How well do first-principles methods describe berryite (Ag2Pb3Bi7Cu3S16)?

### Volume
| source | value | notes |
|---|---|---|
| DFT (r2SCAN) | 23.64 Å³/atom | calculated |
| measured | 23.32 Å³/atom | diffraction |

### Density
| source | value | notes |
|---|---|---|
| DFT (r2SCAN) | 6.81 g/cm³ | calculated |
| measured | 6.899 g/cm³ | berryite, calculated from X-ray cell |